{"compound": "fcc LaH3(110) surface", "system": "slab thickness = 7.8 Å", "method": "PET-OMat-S (machine-learned potential)", "γ_surf [J m⁻²]": 0.69}
{"compound": "SnSiC2", "space_group": "P3m1", "system": "(11-20) surface, 6.7 Å film", "method": "PBE", "VBM depth below vacuum [eV]": 5.05}
{"compound": "stranskiite (CuZn2As2O8)", "system": "(001)-oriented surface, slab thickness = 12.6 Å", "method": "PBEsol0", "E_vac − E_CBM [eV]": 4.75}
{"compound": "Cu2ZnGeSe4", "space_group": "I-4", "system": "neutral selenium self-interstitial, calculated in a cell of 32 atoms", "method": "LDA", "computed energy separation between the highest filled and lowest empty states [eV]": 0.000, "computed max. energy gap near EF [eV]": 0.242, "experimental value": "undoped Cu2ZnGeSe4 (I-4): band gap = 1.38 eV (powder, diffuse reflectance)"}
{"compound": "K2TaNbO6", "space_group": "Pm", "system": "neutral K vacancy, 30-atom cell", "method": "PBEsol", "average outward relaxation of the first-neighbor shell around the defect [Å]": 0.023}
{"compound": "GeSi3C3Sn", "space_group": "P3m1", "method": "SCAN", "remark": "doubtful: it includes the strain energy of another functional's geometry", "heat of formation [eV per atom]": 0.40}
{"compound": "CaV2As2(11-20) surface", "space_group": "P-3m1", "system": "slab thickness = 7.9 Å", "method": "PBE", "density of states N(E) averaged over approximately EF ± 0.2 eV [states/eV per atom]": 0.749}
{"compound": "ZrPI", "space_group": "P3m1", "system": "freestanding sheet, 2-layer-thick film", "method": "r2SCAN+rVV10", "remark": "doubtful", "E_vac − E_CBM [eV]": 6.04}
{"compound": "CrB-type ScSi(001) surface", "system": "slab thickness = 5.5 Å", "method": "PBEsol", "workfunction [eV]": 3.71}
{"compound": "BaHfTe3", "space_group": "Pnma", "system": "(100) surface, 8.0 Å film", "method": "PBE", "computed minimum direct energy gap [eV]": 0.924}
{"compound": "VNbO4", "space_group": "I41md", "system": "(110) surface, 4.7 Å film", "method": "HSE06", "highest spin magnetic moment among all atomic sites [Bohr magnetons]": 1.484}
{"compound": "Ta4Nb4CP7", "space_group": "Imm2", "method": "PBEsol", "ΔH_mix relative to TaNbP2 (Pmm2) and TaNbC2 (Pmm2) [meV per atom]": 59.69}